First-principles data

orthorhombic As2In4PSb (Pmm2)
functional: LDA
remark: without LO-TO splitting
highest phonon wavenumber at q = 0 (without LO–TO splitting): 312 cm^-1

SnCdSeTe (P4mm)
functional: LDA
remark: without LO-TO splitting
highest phonon wavenumber at q = 0 (without LO–TO splitting): 132 cm^-1

CsLiPb2Cl6 (P4/mmm)
functional: PET-MAD-S 1.6 (machine-learned potential)
remark: without LO-TO splitting
highest phonon wavenumber at q = 0 (without LO–TO splitting): 264 cm^-1

Mg2HfTiO6 (P4/mmm)
functional: MACE-MPA-0 (machine-learned potential)
remark: without LO-TO splitting
highest phonon wavenumber at q = 0 (without LO–TO splitting): 848 cm^-1

Cd2SSe (P3m1), at 1 GPa
functional: SevenNet-l3i5 (machine-learned potential)
remark: without LO-TO splitting
highest phonon wavenumber at q = 0 (without LO–TO splitting): 249 cm^-1

defect chalcopyrite Al2HgSe4 (I-4), (110) biaxial strain, ε∥ = +3%, ε⊥ = 0
functional: PBEsol
remark: without LO-TO splitting
highest phonon wavenumber at q = 0 (without LO–TO splitting): 355 cm^-1

In3NP2 (P3m1)
functional: PET-OMat-S (machine-learned potential)
remark: without LO-TO splitting
highest phonon wavenumber at q = 0 (without LO–TO splitting): 472 cm^-1

hcp Sc (P63/mmc)
functional: LDA
remark: without LO-TO splitting
highest phonon wavenumber at q = 0 (without LO–TO splitting): 241 cm^-1
measured: highest zone-centre phonon = 230.5 cm⁻¹ (inelastic neutron scattering)

wurtzite GeSi, ε_[11-20] = +2.4%, uniaxial
functional: PBEsol
remark: without LO-TO splitting
highest phonon wavenumber at q = 0 (without LO–TO splitting): 399 cm^-1
measured: Si0.5Ge0.5 (diamond-type random alloy, Fd-3m): highest zone-centre phonon = 490 cm⁻¹ (film, 300 K, Raman scattering)

TaNb4C5 (R-3m)
functional: PET-OMAD-S (machine-learned potential)
remark: without LO-TO splitting
highest phonon wavenumber at q = 0 (without LO–TO splitting): 668 cm^-1

CaZnO2 (P3m1)
functional: MACE-MPA-0 (machine-learned potential)
remark: without LO-TO splitting
highest phonon wavenumber at q = 0 (without LO–TO splitting): 469 cm^-1

CuAu-ordered AlGaN2
functional: PBEsol
remark: without LO-TO splitting
highest phonon wavenumber at q = 0 (without LO–TO splitting): 687 cm^-1

rhombohedral MgN2Sn (R3m)
functional: r²SCAN
remark: without LO-TO splitting
highest phonon wavenumber at q = 0 (without LO–TO splitting): 680 cm^-1

trigonal NbO6V2 (P-3m1)
functional: MACE-MPA-0 (machine-learned potential)
remark: without LO-TO splitting
highest phonon wavenumber at q = 0 (without LO–TO splitting): 562 cm^-1

L12 Al3Sc (Pm-3m)
functional: PBE
remark: without LO-TO splitting
highest phonon wavenumber at q = 0 (without LO–TO splitting): 329 cm^-1

tetragonal HfTi3 (P4/mmm), strained +2.25% in shear between [110] and [001]
functional: PBE
remark: without LO-TO splitting
highest phonon wavenumber at q = 0 (without LO–TO splitting): 218 cm^-1

cubic Au4FN (P-43m)
functional: PET-MAD-S 1.6 (machine-learned potential)
remark: without LO-TO splitting
highest phonon wavenumber at q = 0 (without LO–TO splitting): 666 cm^-1

cubic Cs2F6MnTl (Fm-3m)
functional: PET-OMat-S (machine-learned potential)
remark: without LO-TO splitting
highest phonon wavenumber at q = 0 (without LO–TO splitting): 412 cm^-1

coesite (SiO2) (C2/c), -1.5% biaxial strain in the (001) plane
functional: Vashishta (force field)
remark: without LO-TO splitting
highest phonon wavenumber at q = 0 (without LO–TO splitting): 582 cm^-1
measured: unstrained SiO2 (P42/mnm): highest zone-centre phonon = 966.2 cm⁻¹ (Raman)

HgO (F-43m)
functional: PBE
remark: doubtful; without LO-TO splitting
highest phonon wavenumber at q = 0 (without LO–TO splitting): 163 cm^-1

monoclinic CdCl4Ni (C2/m), ε_[010] = -1.2%, uniaxial
functional: rVV10
remark: without LO-TO splitting
highest phonon wavenumber at q = 0 (without LO–TO splitting): 243 cm^-1

rhombohedral AlCuO6Ti2 (R3), uniaxially strained by -3% along [1-100], zero transverse strain
functional: PBE
remark: without LO-TO splitting
highest phonon wavenumber at q = 0 (without LO–TO splitting): 721 cm^-1

hexagonal-diamond Ge, ε_[11-20] = +1.6%, uniaxial
functional: GFN1-xTB (tight binding)
remark: without LO-TO splitting
highest phonon wavenumber at q = 0 (without LO–TO splitting): 229 cm^-1
measured: unstrained Ge (4-layer polytype, P63/mmc): highest zone-centre phonon = 299 cm⁻¹ (powder, Raman)

β-InSe (P63/mmc)
functional: PBE+D3(BJ)
remark: without LO-TO splitting
highest phonon wavenumber at q = 0 (without LO–TO splitting): 224 cm^-1
measured: highest zone-centre phonon = 227 cm⁻¹ (micro-Raman at room temperature)

Ge3Si (P-6m2), +3% uniaxial strain along [0001]
functional: GFN1-xTB (tight binding)
remark: without LO-TO splitting
highest phonon wavenumber at q = 0 (without LO–TO splitting): 322 cm^-1

orthorhombic Ge9Pb (Imm2)
functional: GFN1-xTB (tight binding)
remark: without LO-TO splitting
highest phonon wavenumber at q = 0 (without LO–TO splitting): 224 cm^-1

orthorhombic O9Pb3SnTi2 (Cmmm)
functional: SevenNet-l3i5+D3(BJ) (machine-learned potential)
remark: without LO-TO splitting
highest phonon wavenumber at q = 0 (without LO–TO splitting): 760 cm^-1

KMgBi (P4/nmm), +0.75% shear strain between [100] and [001]
functional: PBE
remark: without LO-TO splitting
highest phonon wavenumber at q = 0 (without LO–TO splitting): 242 cm^-1

trigonal CdMgSe3Zn (P3m1)
functional: PET-OMAD-S (machine-learned potential)
remark: without LO-TO splitting
highest phonon wavenumber at q = 0 (without LO–TO splitting): 294 cm^-1

ZrTiO4 (Cmmm), -1.5% uniaxial strain along [001]
functional: rigid-ion Morse (force field)
remark: without LO-TO splitting
highest phonon wavenumber at q = 0 (without LO–TO splitting): 915 cm^-1
measured: unstrained ZrTiO4 (alloy, Pbcn): highest zone-centre phonon = 799 cm⁻¹ (Raman spectroscopy)

θ-NTa
functional: SevenNet-0 (machine-learned potential)
remark: without LO-TO splitting
highest phonon wavenumber at q = 0 (without LO–TO splitting): 529 cm^-1

NbZrC2 (P4/nmm)
functional: SevenNet-l3i5 (machine-learned potential)
remark: without LO-TO splitting
highest phonon wavenumber at q = 0 (without LO–TO splitting): 619 cm^-1